Within r2SCAN, CeIr3B2 (P6/mmm, hexagonal) is found to have a rigidity modulus of 126 GPa, a modulus of elasticity in tension of 325 GPa, a ν of 0.29, a density ρ of 15 g/cm3, a bulk modulus B of 259 GPa and a universal anisotropy of 0.97.

Within r2SCAN, TiPdAs (P-62m, hexagonal) is found to have a rigidity modulus of 63.6 GPa, a modulus of elasticity in tension of 167 GPa, a ν of 0.32, a density ρ of 8.02 g/cm3, a bulk modulus B of 151 GPa and a universal anisotropy of 0.08.

Within r2SCAN, Sr2Au2Sn (Immm) is found to have a rigidity modulus of 22.6 GPa, a modulus of elasticity in tension of 59.3 GPa, a ν of 0.31, a density ρ of 8.32 g/cm3, a bulk modulus B of 52.3 GPa and a universal anisotropy of 0.38.

ZnB9N (R-3m) was studied in r2SCAN, where its rigidity modulus equals 164 GPa, its modulus of elasticity in tension equals 393 GPa, its ν equals 0.20, its density ρ equals 3.42 g/cm3, its bulk modulus B equals 217 GPa and its universal anisotropy equals 0.19.

Ta14NbRu (Cmmm) was studied in r2SCAN, where its rigidity modulus equals 65.7 GPa, its modulus of elasticity in tension equals 178 GPa, its ν equals 0.36, its density ρ equals 16 g/cm3, its bulk modulus B equals 208 GPa and its universal anisotropy equals 0.01.

Within r²SCAN+rVV10, Bi2Te2Se (P21/m, monoclinic) is found to have a rigidity modulus of 10.7 GPa, a modulus of elasticity in tension of 29.1 GPa, a ν of 0.36, a density ρ of 7.56 g/cm3, a bulk modulus B of 34.8 GPa and a universal anisotropy of 4.0. When Bi2Te2Se (alloy, R-3m) is measured, the bulk modulus is 38.3 GPa (synchrotron powder diffraction). When Bi2Te2Se (kawazulite, R-3m) is measured, the density is 8.08 g/cm³ (calculated from X-ray cell).

Ba2GaAsN (P21/m, monoclinic) was studied in r²SCAN+rVV10, where its rigidity modulus equals 23.6 GPa, its modulus of elasticity in tension equals 60.8 GPa, its ν equals 0.29, its density ρ equals 5.54 g/cm3, its bulk modulus B equals 47.3 GPa and its universal anisotropy equals 0.29.

Within r²SCAN+U, Rb2Fe(SO4)2·6H2O (P21/c) is found to have a rigidity modulus of 9.6 GPa, a modulus of elasticity in tension of 25.7 GPa, a ν of 0.34, a density ρ of 2.54 g/cm3, a bulk modulus B of 25.8 GPa and a universal anisotropy of 0.72. Experimentally, Rb2Fe(SO4)2·6H2O (P21/c) has a density of 2.516 g/cm³.

Sr3ZnNb2O9 (P-3m1, trigonal) was studied in r2SCAN, where its rigidity modulus equals 66.5 GPa, its modulus of elasticity in tension equals 175 GPa, its ν equals 0.31, its density ρ equals 5.63 g/cm3, its bulk modulus B equals 157 GPa and its universal anisotropy equals 0.43. In the lab, Sr3ZnNb2O9 (P-3m1) shows a density of 5.667 g/cm³ (1:2 ordered hexagonal perovskite, theoretical density from lattice parameters).

LaRuPtGa2 (P4/nmm, tetragonal) was studied in r2SCAN, where its rigidity modulus equals 28.5 GPa, its modulus of elasticity in tension equals 79.2 GPa, its ν equals 0.39, its density ρ equals 9.86 g/cm3, its bulk modulus B equals 122 GPa and its universal anisotropy equals 0.24.

Within r2SCAN, W4MoCr (P4/mmm, tetragonal) is found to have a rigidity modulus of 143 GPa, a modulus of elasticity in tension of 370 GPa, a ν of 0.30, a density ρ of 16.1 g/cm3, a bulk modulus B of 302 GPa and a universal anisotropy of 0.10.

ScTi2Al5 (I4/mmm, tetragonal) was studied in r2SCAN, where its rigidity modulus equals 80.9 GPa, its modulus of elasticity in tension equals 193 GPa, its ν equals 0.19, its density ρ equals 3.44 g/cm3, its bulk modulus B equals 104 GPa and its universal anisotropy equals 0.14.

DyPtSn (P-62m) was studied in r2SCAN, where its rigidity modulus equals 60.1 GPa, its modulus of elasticity in tension equals 155 GPa, its ν equals 0.29, its density ρ equals 12.3 g/cm3, its bulk modulus B equals 121 GPa and its universal anisotropy equals 0.15.

Within r2SCAN, CoPd2Te2 (Ibam, orthorhombic) is found to have a rigidity modulus of 40.4 GPa, a modulus of elasticity in tension of 107 GPa, a ν of 0.32, a density ρ of 9.54 g/cm3, a bulk modulus B of 97.0 GPa and a universal anisotropy of 0.50.

Within r2SCAN, Ba2ZrIrO6 (Fm-3m, cubic) is found to have a rigidity modulus of 88.2 GPa, a modulus of elasticity in tension of 227 GPa, a ν of 0.29, a density ρ of 7.87 g/cm3, a bulk modulus B of 179 GPa and a universal anisotropy of 0.12.

Within r2SCAN, Sc4Mg5Ag (P4/mmm) is found to have a rigidity modulus of 28.6 GPa, a modulus of elasticity in tension of 72.8 GPa, a ν of 0.27, a density ρ of 3.06 g/cm3, a bulk modulus B of 53.9 GPa and a universal anisotropy of 4.0.